DFT results

Ti-Rh-Zn-Sn compound TiRh$_4$Zn$_2$Sn (P4/mmm); r2SCAN; volume per atom: 14 Å3/atom
AcAuGe (actinium gold germanide) (P6$_3$/mmc); r2SCAN; volume per atom: 26 Å3/atom
ScPd$_2$Ge$_3$ (scandium palladium germanide) (I4/mmm); r2SCAN; volume per atom: 18 Å3/atom
Co2TaTe6 (C2/m); r²SCAN+rVV10; volume per atom: 25 Å3/atom
ordered PbSe$_{0.25}$S$_{0.75}$ (Cmmm); r²SCAN+rVV10; volume per atom: 27 Å3/atom
copper(II) oxide (C2/m); r2SCAN; volume per atom: 10 Å3/atom [expt.: CuO (C2/c): volume 9.85 Å³/atom (diffraction)]
TlPu$_3$F$_{10}$ (thallium plutonium fluoride) (C2/m); r2SCAN; volume per atom: 16 Å3/atom
La$_6$In$_2$Ge (lanthanum indium germanide) (P$\bar{6}$2m); r2SCAN; volume per atom: 33 Å3/atom
HfSnO4 (I-4m2); r2SCAN; volume per atom: 14 Å3/atom
strontium hexahydroxocuprate(II) (P2$_1$/c); r²SCAN+U; volume per atom: 9 Å3/atom [expt.: volume 9.61 Å³/atom (296 K, diffraction)]
TlY$_3$O$_6$ (thallium yttrium oxide) (R$\bar{3}$); r2SCAN; volume per atom: 15 Å3/atom
barium titanium trisulfide (Pnma); r2SCAN; volume per atom: 22 Å3/atom [expt.: BaTiS3 (P63/mmc): volume 22.92 Å³/atom (diffraction)]
Mg5Pt (Cmcm); r2SCAN; volume per atom: 21 Å3/atom
Rb6SeI2Br2 (C2/m); r²SCAN+rVV10; volume per atom: 49 Å3/atom
CaS2 (I4/mcm); r2SCAN; volume per atom: 21 Å3/atom
RbPdInF$_6$ (rubidium palladium indium fluoride) (C2); r2SCAN; volume per atom: 19 Å3/atom
AgCoI$_4$ (silver cobalt iodide) (I$\bar{4}$); r²SCAN+U+rVV10; volume per atom: 35 Å3/atom
CsAgO2 (Cmcm); r2SCAN; volume per atom: 24 Å3/atom
Hf3Mn2Au (P4/mmm); r2SCAN; volume per atom: 18 Å3/atom
SrCaZr$_8$(PO$_4$)$_{12}$ (P$\bar{1}$); r2SCAN; volume per atom: 15 Å3/atom
InTiSn2Cl8 (P-1); r²SCAN+U+rVV10; volume per atom: 28 Å3/atom
Y$_4$C$_2$O (Imma); r2SCAN; volume per atom: 18 Å3/atom
Ta-Pd-Ag compound TaPd$_2$Ag (P4/mmm); r2SCAN; volume per atom: 16 Å3/atom
Sc6RhAu5 (Cmmm); r2SCAN; volume per atom: 19 Å3/atom
Mg$_2$Rh$_3$Ir$_3$B$_4$ (magnesium rhodium iridium boride) (Pm); r2SCAN; volume per atom: 13 Å3/atom
Li$_2$SrRu$_2$O$_7$ (lithium strontium ruthenium oxide) (I4/mmm); r2SCAN; volume per atom: 11 Å3/atom
YNiIr$_2$B (yttrium nickel iridium boride) (P4/mmm); r2SCAN; volume per atom: 14 Å3/atom
gallium(III) chloride (C2/m); r²SCAN+rVV10; volume per atom: 28 Å3/atom [expt.: volume 29.31 Å³/atom (diffraction)]
ordered YSe$_{0.25}$S$_{0.75}$ (Pm$\bar{3}$m); r2SCAN; volume per atom: 22 Å3/atom
TlAg$_2$TcBr$_8$ (thallium silver technetium bromide) (P$\bar{1}$); r²SCAN+rVV10; volume per atom: 28 Å3/atom
Rb$_3$NaMn$_2$Br$_8$ (rubidium sodium manganese bromide) (P$\bar{3}$m1); r²SCAN+U+rVV10; volume per atom: 35 Å3/atom
ZnInAlTe$_2$Se$_2$ (C2); r²SCAN+rVV10; volume per atom: 29 Å3/atom